DFT results

crystal; space group; case; theory; remark; result; lab value
B1 RbCl; -; (001) surface plane, 6.7 Å slab; HSE06@PBE; -; E_vac − E_CBM 1.0 eV; RbCl (Fm-3m): electron affinity = 0.5 eV (film, photoelectric yield with synchrotron radiation)
PdAu; Pm-3m; (110) surface, 11.4 Å film; rev-vdW-DF2; doubtful: it includes the strain energy of another functional's geometry; E_surf 1.5 J/m²; -
monoclinic SnSi5; No. 12; -; PET-OMAD-S (machine-learned potential); -; formation enthalpy 0.1 eV per atom; -
orthorhombic LiBC5; No. 38; neutral boron self-interstitial, 28-atom supercell, elemental reference states; PET-OMat-S (machine-learned potential); -; energy of formation 3.5 eV; -
orthorhombic TiTaSi2; No. 71; (100) surface plane, 3.6 Å slab; DFT (PBEsol); -; theoretical E_gap 0.0 eV; -
tetragonal TiTaAl6; No. 123; neutral vacancy on the titanium sublattice, supercell of 32 atoms; DFT (r2SCAN); -; "average displacement of first-nearest-neighbor atoms away from the defect site -0.010 Å; maximum displacement of a host atom from its unrelaxed position 0.113 Å"; -
orthorhombic CoNi3Si2; No. 26; arsenic on the silicon site (next to 4 Co and 6 Ni), 1 of 8 replaced; DFT (LDA); doubtful: it includes the strain energy of another functional's geometry; ΔE_sub 1.2 eV; -
tetragonal WSi2; No. 139; (001) surface plane, 7.8 Å slab; AM05; doubtful: it includes the strain energy of another functional's geometry; E_surf 2.8 J/m²; -
alpha-PtO2; No. 164; free-standing 2D crystal, 1 monolayer; vdW-DF-C09; -; theoretical E_g (direct) 2.153 eV; -
InGa3Al2N6; Cm; P substituting for N (site 1 of 6), 1 in 12; SevenNet-0+D3(BJ) (machine-learned potential); -; ΔE_sub 3.0 eV; -
orthorhombic HfSiO4; No. 31; neutral oxygen self-interstitial, supercell of 48 atoms; DFT (PBEsol); -; maximum displacement of a host atom from its unrelaxed position 0.794 Å; -
tetragonal ordered GaSb0.5As0.5; No. 99; -; PBE+D3(BJ); doubtful; "electronic DOS in a window of about ±0.2 eV centered on the Fermi energy 0.244 states/eV per atom; mean carrier speed at the Fermi energy 5.283 10⁵ m/s"; -
ZrSi2; -; (110)-cut slab, ~7 Å thick, outermost Zr replaced by Hf; DFT (PBEsol); -; "average distance from each atom to its closest neighbor 2.513 Å; vertical distance between the top and bottom atoms 5.926 Å; nearest-neighbour distance from a substitution site to the rest of the slab 2.598 Å"; -
TiNbCo4; F-43m; Al substituting for Co, 1 in 16; DFT (PBE); doubtful; total spin moment m_s of the cell 1.375 Bohr magnetons; -
orthorhombic ordered Cs0.5Rb0.5O; No. 44; (100) surface plane, 4.2 Å slab; DFT (PBEsol); -; theoretical E_gap 1.1 eV; -
GeSb2Te4; R-3m; (10-11) surface, 7.3 Å film; WC; -; electronic DOS in a window of about ±0.2 eV centered on the Fermi energy 0.671 states/eV per atom; -